Compound	Space group	System	Theory	Volume [Å³/atom]	measured
SrIrGe₂	R-3m	(0001) biaxial strain, ε = +0.75%	HSE12s	21.3	-
Ca₄Cd₄SiGe₃	I4mm	-	HISS+SOC	23.7	-
ordered Hf₀.₇₅Zr₀.₂₅O₂	C2/m	-	PET-OMAD-S+D3(BJ) (machine-learned potential)	12.3	-
Ga3AlP2Sb2	P3m1	-	HSE06	24.6	-
copper zinc tin sulphide (Cu₂ZnSnS₄)	P-42m	(001) biaxial strain, ε = -1.2%	PBEsol	19.2	unstrained Cu2ZnSnS4 (I-4): volume 20.02 Å³/atom (293 K, diffraction)
Al₂Ga₂SnSb₂Te	C2	-	r²SCAN	29.7	-
HfNb₃PdIn	P1	-	HSE12s	18.3	-
Ni₂CuZn₅	I4/mmm	-	LDA	11.8	-
MgAgCl3	R-3	+3% biaxial strain in the (0001) plane	PET-OMAD-S+D3(BJ) (machine-learned potential)	20.9	-
B2 VRu	-	(111) biaxial strain, ε = -2%	PBEsol	12.8	unstrained VRu (Pm-3m): volume 13.50 Å³/atom (diffraction)
Zr2TiAu	P4/mmm	-	WC	19.3	-
Nb₂Mo₃	R-3m	4 GPa	r²SCAN	16.2	-
Cd₄SeO₃	P-43m	-	r²SCAN	19.0	-
Pd₃In	Pm-3m	-	MACE-MPA-0 (machine-learned potential)	16.8	-
CrB-type YGe	-	-	HSE06	22.6	-
ordered Sn₀.₂₅Ge₀.₁₂₅Si₀.₆₂₅	Pmm2	-	HSE06	23.7	-
Ag3RbS2	P-4m2	at 0.5 GPa	PET-OMat-S (machine-learned potential)	24.2	Ag3RbS2 (C2/m) at ambient pressure: volume 23.08 Å³/atom (diffraction)
ScZrN	P-6m2	(11-20) biaxial strain, ε = +1.5%	HSEsol	15.8	-
Zr2NiGa3	R-3m	-	optPBE-vdW	16.5	-
Cd₃SnS₃Te	R3m	-	PET-OMAD-S (machine-learned potential)	27.5	-
fluorite-type erbium dihydride	-	(110) biaxial strain, ε = -2%	SevenNet-0 (machine-learned potential)	11.0	unstrained ErH2 (Fm-3m): volume 11.20 Å³/atom (diffraction)
ordered Ga₀.₇₅Al₀.₂₅P	Pmm2	-	PBEsol	20.2	-
WCo₃AlCu	I4/mmm	-	PET-OMat-S (machine-learned potential)	12.0	-
K₂NiBr₅	I4mm	-	HSE06	33.5	-